Calculated properties

| Formula | Symmetry | System | lab value | Functional | Remark | Result |
|---|---|---|---|---|---|---|
| HfS<sub>12</sub>Se<sub>4</sub>TaW<sub>6</sub> | Imm2 | - | - | rev-vdW-DF2 | - | DOS within ~0.4 eV of E<sub>F</sub> 0.189 states/eV per atom |
| KVCl6 | F-43m | +2% uniaxial strain along [111] | - | RS-DDH | - | calculated minimum direct energy gap 2.810 eV |
| Ag<sub>2</sub>I<sub>6</sub>Mn | Fm-3m | - | - | vdW-DF2 | - | DOS within ~0.2 eV of E<sub>F</sub> 0.430 states/eV per atom; spin polarisation near the Fermi level 19.82 %; largest on-site spin moment 3.242 μB |
| CoAgCu2 | P2/m | - | - | MACE-MPA-0 (machine-learned potential) | - | lowest optical-branch frequency at the BZ center (negative for an imaginary mode) 74.44 1/cm |
| Ir<sub>2</sub>Ni<sub>3</sub> | I4/mmm | - | - | vdW-DF-cx | - | DOS within ~0.2 eV of E<sub>F</sub> 1.579 states/eV per atom |
| O<sub>3</sub>Pb<sub>2</sub>Pd | Immm | - | - | LAK | doubtful: it includes the strain energy of another functional's geometry | formation energy -1.06 eV per atom |
| AgC<sub>2</sub>N<sub>3</sub> | Cmcm | - | - | r2SCAN+D3(BJ) | - | volumetric mass density 3.550 g/cm3; average distance from each atom to its closest neighbor 1.333 Å; lattice parameter a 3.420 Å; unit-cell edge length b 5.923 Å; average distance from the Ag site to its 2 nearest neighbors 2.054 Å |
| Ta3Pt2Ni | P21/m | - | - | PBEsol | without LO-TO splitting | ω<sub>max</sub>(Γ) 243 1/cm |
| DyGa<sub>4</sub>LuNi<sub>2</sub> | Amm2 | - | - | HSE06 | not the ground state | magnetization M 0.67 μB per atom |
| Fe<sub>3</sub>Zn | Fm-3m | - | - | PBEsol | - | formation energy 0.07 eV per atom |
| GaSiZr<sub>4</sub> | I422 | at 1.5 GPa | - | r2SCAN | - | ΔV/V<sub>0</sub> -1.213 % |
| Pt5Ni4Co | P4/mmm | - | - | r2SCAN+rVV10 | - | DOS within ~0.2 eV of E<sub>F</sub> 0.955 states/eV per atom; spin polarisation near the Fermi level -61.60 %; largest on-site spin moment 2.141 μB |
| Ir2NiCuAl2 | P4mm | -3.6% uniaxial strain along [110] | - | r2SCAN | - | ⟨ε<sub>⊥</sub>⟩ 1.144 % |
| AlAs<sub>3</sub>In<sub>3</sub>N | P3m1 | - | - | TM | - | volume per atom 23.3 Å³ per atom |
| C<sub>14</sub>H<sub>14</sub>N<sub>4</sub>O<sub>4</sub> | P-1 | +1.5% biaxial strain in the (100) plane | - | HSE06+D3 | - | calculated minimum direct energy gap 3.212 eV |
| Be3ZnSTe3 | R3m | - | - | PBEsol | - | volume per atom 21.2 Å³ per atom |
| AlO<sub>6</sub>RuSc<sub>2</sub> | R-3 | - | - | HSE06 | - | calculated E<sub>gap</sub> 2.17 eV |
| B19 NbPt | - | +2.4% shear strain between [010] and [001] | - | r2SCAN | - | average distance from each atom to its closest neighbor 2.783 Å; shortest center-to-vertex distance in the Pt coordination polyhedron 2.783 Å; maximum first-shell Pt–neighbour separation r<sub>max</sub> 2.941 Å |
| C<sub>10</sub>H<sub>8</sub>Cl<sub>2</sub>F<sub>2</sub>N<sub>2</sub>Pt | P-1 | at 0.5 GPa | C10H8Cl2F2N2Pt (P-1) at ambient pressure: volume = 11.95 Å³/atom (150 K, diffraction) | rVV10 | - | volume per atom 11.2 Å³ per atom |
| VSe | P63/mmc | -1.2% biaxial strain in the (10-10) plane | unstrained VSe (P63/mmc): volume = 16.59 Å³/atom (diffraction) | r2SCAN | not the ground state | volume per atom 19.0 Å³ per atom |
| Al<sub>2</sub>Cu<sub>2</sub>HgS<sub>5</sub> | Cm | Cm order with 53% unlike pairs | - | PBEsol | - | formation energy -0.63 eV per atom |
| AlCr<sub>4</sub>Mn | F-43m | on the lattice of WCr4Al | - | MGGAC | - | DOS within ~0.2 eV of E<sub>F</sub> 0.772 states/eV per atom; spin polarisation near the Fermi level 25.23 %; largest on-site spin moment 3.372 μB |
| ScSeCl | Pmmn | - | - | rev-vdW-DF2 | - | formation energy -1.99 eV per atom |
| CSi | P-3m1 | - | - | r2SCAN | - | lowest optical-branch frequency at the BZ center (negative for an imaginary mode) 166.8 1/cm |